PET-OMat-S (machine-learned potential) run on hexagonal lanthanum chloride, biaxial ε_∥ = -4.5%, (0001) plane finished: lattice thermal conductivity at 300 K, averaged over x, y and z = 2.138 W/mK, 300 K lattice thermal conductivity (LTC) transverse to the c axis = 1.849 W/mK, phonon thermal conductivity along the c-axis at 300 K = 2.717 W/mK, directionally averaged lattice thermal conductivity at 300 K without isotope scattering = 2.153 W/mK
DFT (PBE) run on diamond-cubic Ge (Fd-3m) finished: Poisson's ratio (Voigt–Reuss–Hill average) = 0.206, v_L (polycrystal) = 4.830 km/s, transverse sound velocity v_t of the polycrystalline aggregate = 2.940 km/s, Θ_D (elastic) = 334.4 K; vs experiment: Poisson's ratio = 0.28, longitudinal speed of sound = 5400 m/s, or 5.4 km/s, transverse speed of sound = 3.26 km/s, Debye temperature = 374 K (pure)
r2SCAN meta-GGA run on SiGe (P-6m2), biaxial ε_∥ = +1.2%, (0001) plane finished: strain component in the direction normal to (0001) = -0.286 %
DFT (PBEsol) run on Al2PSb (P-4m2) (remark: doubtful) finished: effective mass of electrons = 0.20 m0
CHGNet 0.3.0 (machine-learned potential) run on rutile germanium dioxide (P42/mnm), biaxial ε_∥ = -1.2%, (001) plane (remark: without LO-TO splitting) finished: maximum zone-center phonon frequency (no LO-TO splitting) = 811 cm⁻¹; vs experiment: unstrained GeO2 (rutile-type, P42/mnm): highest zone-centre phonon = 873 cm⁻¹ (300 K, micro-Raman spectroscopy)
DFT (PBEsol) run on TiWIrAl (F-43m) (remark: without LO-TO splitting) finished: maximum zone-center phonon frequency (no LO-TO splitting) = 322 cm⁻¹
DFT (PBEsol) run on tetragonal PbTiO3 (P4mm), -1.6% biaxial strain in the (001) plane finished: volume = 13.0 Å^3/atom; vs experiment: unstrained PbTiO3 (P4mm): volume = 12.63 Å³/atom (diffraction)
DFT (PBE) run on delta′-niobium nitride finished: D(E) averaged from about 0.2 eV below to about 0.2 eV above E_F = 0.195 states/eV per atom, mean carrier speed at the Fermi energy = 4.879 10⁵ m/s
DFT-LDA run on L12 PtCu3, biaxial ε_∥ = -0.75%, (111) plane finished: D(E) averaged from about 0.2 eV below to about 0.2 eV above E_F = 0.461 states/eV per atom, mean carrier speed at the Fermi energy = 5.206 10⁵ m/s
DFT (PBEsol) run on Hg2STe (P-4m2) finished: elastic constant C44 = 10.04 GPa, Poisson's ratio (Voigt–Reuss–Hill average) = 0.398, v_L (polycrystal) = 2.863 km/s, transverse sound velocity v_t of the polycrystalline aggregate = 1.181 km/s, Θ_D (elastic) = 128.1 K
r2SCAN meta-GGA run on PtNiAl3 (P3m1) finished: phonon-induced electrical resistivity parallel to the basal plane at 300 K = 4.995 μΩ-cm, phonon-induced electrical resistivity in the c direction at 300 K = 7.828 μΩ-cm, total EPC strength λ = 0.155, electron mean free path λ (300 K) = 30.00 nm
mBJ run on t-zirconia (remark: doubtful) finished: directionally averaged hole effective mass (harmonic mean) = 1.512 m0
DFT (PBEsol) run on zinc-blende InP (F-43m) finished: directionally averaged lattice thermal conductivity at 300 K without isotope scattering = 63.75 W/mK
r2SCAN meta-GGA run on Ti2CAs (R-3m) (remark: without LO-TO splitting) finished: maximum zone-center phonon frequency (no LO-TO splitting) = 560 cm⁻¹
r2SCAN meta-GGA run on CsCl-type rhodium aluminide, -1.5% [111] uniaxial strain finished: volume = 13.1 Å^3/atom
PET-MAD-S 1.6 (machine-learned potential) run on HfTiGe2Si2 (F222) finished: compression modulus = 117 GPa
r2SCANh run on BaMg2P2 (P-3m1), on the lattice of BaCd2P2 finished: computed smallest valence-to-conduction band gap at the same k-point = 2.660 eV
DFT (PBEsol) run on TiZr2N3 (I4/mmm), on the lattice of HfZr2N3 finished: mean nearest-neighbour (NN) spacing = 2.207 angstrom, avg. NN distance at the Ti site (6 neighbors) = 2.256 angstrom
GW (G₀W₀@PBE) run on zinc-blende BP (F-43m), at 2 GPa finished: computed electronic band gap = 1.95 eV; vs experiment: BP (F-43m) at ambient pressure: band gap = 2.0 eV (300 K)
DFT (PBEsol) run on SrLaBi (Imm2) finished: ΔE_f = -0.68 eV per atom
PET-OMAD-S (machine-learned potential) run on TaTiRh6 (Fm-3m) finished: volume = 13.9 Å^3/atom
r2SCAN meta-GGA run on HfVMoC2 (R3m) finished: ΔE_f = -0.55 eV per atom
DFT (PBE) run on scandium phosphide (ScP) (Fm-3m), using the ScAs cell parameters finished: D(E) averaged from about 0.2 eV below to about 0.2 eV above E_F = 0.122 states/eV per atom, Hill-averaged shear modulus G_H = 51.78 GPa, aggregate Young's modulus Y (VRH) = 123.3 GPa, elastic constant C11 = 140.2 GPa, elastic constant C12 = 29.55 GPa, elastic constant C44 = 49.53 GPa
PET-OMAD-S (machine-learned potential) run on B1 lanthanum monosulfide, at 0.5 gigapascals finished: volume = 24.6 Å^3/atom; vs experiment: LaS (Fm-3m) at ambient pressure: volume = 24.24 Å³/atom (diffraction)